First-principles data

| formula | symmetry | case | theory | remark | result | lab value |
|---|---|---|---|---|---|---|
| Cs2Bi2O5 | P1 | -1.5% uniaxial strain parallel to [100] | HSEsol | - | theoretical minimum direct energy gap 2.422 eV | - |
| Sr2GeSe4 | P21/m | - | DFT-PBEsol | - | atomic volume 27.5 Å³ per atom | Sr2GeSe4 (Ama2): volume 28.70 Å³/atom (diffraction) |
| Ca2MgAg | Cmmm | - | PET-OMAD-S (machine-learned potential) | - | maximum zone-centre phonon frequency ω_max of the modelled cell 196.0 1/cm | - |
| HfCoPt2 | P4/mmm | - | DFT-HSE06 | doubtful | atomic volume 15.3 Å³ per atom | - |